DFT results

Rh3V2 (Immm, No. 71) (at 4 GPa) was studied in HSE06, where its calculated energy gap equals 0.00 eV.

EuNi3 (R-3m) was studied in PBEsol, where its volume per atom equals 16.3 Å³ per atom.

Li2O (P42/mnm, No. 136) ((110) plane strained biaxially by -2.4%) was studied in rigid-ion Morse (force field), where its volume per atom equals 9.6 Å³ per atom. As measured, unstrained Li2O (Fm-3m) has a volume of 8.22 Å³/atom (diffraction).

GaZnRbBr6 (P312, No. 149) was studied in PBEsol, where its electron band mass equals 0.56 m_0.

Within BLYP+D3, Al2Te2ClBr (Cm) is found to have a volume per atom of 32.7 Å³ per atom.

GaAl2As3 (R3, No. 146) (using the Al2GaP3 cell parameters) was studied in r2SCAN, where its average nearest-neighbour interatomic distance equals 2.367 Å and its average distance from the As site to its 4 nearest neighbors equals 2.369 Å.

Al2Co3V (P4/mmm, No. 123) was studied in PBEsol, where its mean density of states in a window of roughly ±0.4 eV centred on EF equals 0.786 states/eV per atom, its spin polarization near EF equals 38.34 %, its maximum zone-centre phonon frequency ω_max of the modelled cell equals 380.4 cm⁻¹ and its highest spin moment of any atom equals 0.698 Bohr magnetons.

GaAlZnSe3Te (P1, No. 1) was studied in r2SCAN, where its ε(0) equals 9.5.

Within r2SCAN, Ca4La4IrRu (I4/mmm) (-0.5% biaxial strain in the (001) plane) is found to have a mean density of states in a window of roughly ±0.2 eV centred on EF of 0.823 states/eV per atom, an E_strain of 0.537 meV/atom and an average in-plane stress (tensile positive) of -0.440 GPa.

Within r2SCAN, InNbHf2 (P4/mmm, No. 123) is found to have a ΔHf of -0.18 eV per atom.

CuRu2W (Fm-3m, No. 225) was studied in r2SCAN, where its mean density of states in a window of roughly ±0.2 eV centred on EF equals 1.057 states/eV per atom, its mean carrier speed at the Fermi energy equals 3.117 10⁵ m/s, its polarization-averaged intraband plasma energy equals 5.252 eV and its orientation-averaged ρλ product equals 6.470 10⁻¹⁶ Ω m².

Within SevenNet-0 (machine-learned potential), Pt5W (P-62m, No. 189) is found to have a ΔHf of -0.24 eV per atom.

Within HSE06+D3(BJ), InGa3Se4I4 (P1) is found to have a calculated energy gap of 2.03 eV.

TaRh2 (Cmmm) was studied in HSE12, where its volume per atom equals 14.7 Å³ per atom.

Within PBE0, Ca2SeF2 (Fmmm) is found to have a calculated energy gap of 4.31 eV.

Within r2SCAN, Mo2W (P-1, No. 2) (under biaxial strain of +3% in the (010) plane, other dimensions fixed) is found to have a mean density of states in a window of roughly ±0.2 eV centred on EF of 0.533 states/eV per atom, an E_strain of 54.12 meV/atom and an average in-plane stress (tensile positive) of 17.16 GPa.